Formula; Space group; System; Method; Remark; Result; experiment
CuNiTe; F-43m, No. 216; at 10 GPa; PBEsol+DMFT; -; "largest screened d-shell local moment in the paramagnetic phase 0.053 Bohr magnetons; maximum instantaneous local moment of a d shell 0.907 Bohr magnetons; quasiparticle mass enhancement factor m*/m_b 1.143"; -
Mn2CaAs2; P-3m1, No. 164; +2% biaxial strain in the (0001) plane; r²SCAN+SOC; not the ground state; "density of states within about 0.2 eV of the Fermi energy 0.243 states/eV per atom; largest local magnetic moment (spin contribution) 4.391 Bohr magnetons; largest absolute orbital contribution to an atom's magnetic moment 0.005 Bohr magnetons"; -
CsCl-type TlMg; -; -; PBEsol; -; bulk modulus B 40 GPa; -
ScMgNO; P4/mmm, No. 123; at 5 GPa; PET-OMAD-S (machine-learned potential); -; mean atomic volume 10.2 Å³ per atom; -
SnNi6Hf; P-6m2, No. 187; -; AM05; -; mean atomic volume 12.4 Å³ per atom; -
SnNi; P6_3/mmc, No. 194; +1.5% uniaxial strain along [0001]; HSE06; -; "density of states within about 0.2 eV of the Fermi energy 0.403 states/eV per atom; average v_F 9.233 10⁵ m/s; strain energy per atom 1.529 meV atom⁻¹; σ (uniaxial, tension positive) 1.876 GPa"; -
anatase titania; I4_1/amd, No. 141; +1.5% uniaxial strain along [100], other dimensions held; r2SCAN; -; "lowest zone-centre optic mode frequency (negative when imaginary) 105.0 cm-1; ε_∞ (isotropic average) 6.032; directionally averaged long-wavelength refractive index 2.456"; unstrained TiO2 (anatase, I41/amd): electronic permittivity 6.25 (single crystal, from square of refractive index), refractive index 2.5 (visible light, approximate average value)
ordered Ta0.5Nb0.5CoSi; P-4m2, No. 115; -1.5% biaxial strain in the (001) plane; r2SCAN; -; total (electronic + ionic) dielectric constant 29.1; -
AgPb2Br5; C2/c; -; optB86b-vdW; -; calculated smallest direct gap 1.914 eV; -
Sc3Sb2S; P-3m1, No. 164; -; r2SCAN; -; E_form -1.42 eV atom⁻¹; -
BaMgAu2Zn; F222; -; PBEsol; -; density of states within about 0.4 eV of the Fermi energy 0.458 states/eV per atom; -
ScSbNi2O6; R3, No. 146; -1.5% biaxial strain in the (11-20) plane; PBEsol+U; not the ground state; largest local magnetic moment (spin contribution) 1.750 Bohr magnetons; unstrained ScSbNi2O6 (trigonal corundum-related Ni3TeO6 type, R3): ordered moment 1.87 μB (for Ni, 1.7 K, neutron powder diffraction)
Si3C; P-3m1; +3% uniaxial strain along [11-20]; LDA; -; mean atomic volume 14.5 Å³ per atom; -
zinc-blende cadmium telluride; F-43m, No. 216; +2% uniaxial strain along [001]; PET-OMat-S (machine-learned potential); -; "average lattice thermal conductivity at 300 K 5.872 W/mK; phonon thermal conductivity perpendicular to the c-axis at 300 K 5.814 W/mK; lattice contribution to the c-axis thermal conductivity at 300 K 5.987 W/mK; isotopically pure lattice thermal conductivity κ_pure at 300 K, averaged over x, y and z 5.973 W/mK"; unstrained CdTe (F-43m): thermal conductivity 7.5 W/(m K) (300 K), thermal conductivity 0.06 W/(cm K), or 6 W/(m K) (298 K, approximate value), thermal conductivity 5.9 W/(m K) (300 K)
NiCoNbSi2; I-4m2, No. 119; -; TM; -; mean atomic volume 12.6 Å³ per atom; -
BiMn2BaAs; I4mm, No. 107; -; PBEsol; "not the ground state; without LO-TO splitting"; highest-frequency Γ mode without LO–TO splitting 274 cm-1; -
SrBa2SiCl2; Immm, No. 71; -; r2SCAN; -; density of states within about 0.2 eV of the Fermi energy 0.139 states/eV per atom; -
Zr3S2Se4; R3, No. 146; at 1.5 GPa; r²SCAN+D3(BJ); -; mean atomic volume 23.6 Å³ per atom; -
ordered Ba1.5Sr0.5SnS4; C2, No. 5; -; HSE06; -; E_form -1.59 eV atom⁻¹; -
Nb4TiTaSi4; P4/m, No. 83; -; PET-OMat-S (machine-learned potential); -; mean atomic volume 15.9 Å³ per atom; -
Ti3Ta2C2N3; P-6m2, No. 187; -; PBEsol; -; net spin moment 0.03 μB/atom; -
GaCsNH; P3m1, No. 156; -; AFQMC; -; crystal binding energy relative to isolated atoms 2.900 eV atom⁻¹; -
BeCu2SnSeS3; P1; at 5 GPa; PET-MAD-S 1.6 (machine-learned potential); -; mean atomic volume 18.0 Å³ per atom; -
ordered Mg0.5Zn0.5Se; R3m, No. 160; -2.4% biaxial strain in the (0001) plane; RS-DDH; -; calculated band gap 2.96 eV; -